DFT results

[r2SCAN+U] MnPoO3 (Pnma): computed smallest valence-to-conduction band separation at the same k-point = 2.65 eV
[r2SCAN] N2OTa2 (Pca21): computed smallest valence-to-conduction band separation at the same k-point = 0.47 eV
[HSE06] BiNiO2F (Cm): computed smallest valence-to-conduction band separation at the same k-point = 3.50 eV
[HSEsol] LiBaInP2 (Pmc21): computed smallest valence-to-conduction band separation at the same k-point = 1.21 eV, computed electronic band gap Eg with SOC included = 1.19 eV, mass per unit volume = 4.61 g/cm^3, decomposition energy ΔEd (compound minus competing phases) = 32 meV per atom
[r2SCAN] Mo2N6W (P63/mmc): computed smallest valence-to-conduction band separation at the same k-point = 1.33 eV
[HSE06] AsFeTe (P21212): computed smallest valence-to-conduction band separation at the same k-point = 1.54 eV
[HSE06] K3Sb2Tm (Ibam) (remark: 4f levels left out): computed smallest valence-to-conduction band separation at the same k-point = 1.66 eV, computed electronic band gap Eg with SOC included = 1.62 eV
[r2SCAN] O5PdSbY (P21/c), without spin polarization: computed smallest valence-to-conduction band separation at the same k-point = 1.34 eV
[HSE06] MgNb2O6 (Pbcn): computed smallest valence-to-conduction band separation at the same k-point = 5.20 eV [experiment: optical gap 4.2 eV (single crystal, 15 K, optical absorption edge)]
[HSE06] H2HfMgO4 (P21/c): computed smallest valence-to-conduction band separation at the same k-point = 6.49 eV
[HSE06] černýite (CdCu2S4Sn): computed smallest valence-to-conduction band separation at the same k-point = 1.09 eV [experiment: band gap 1.39 eV (tetragonal)]
[r2SCAN+U] ZnNiO2 (R-3m): computed smallest valence-to-conduction band separation at the same k-point = 2.33 eV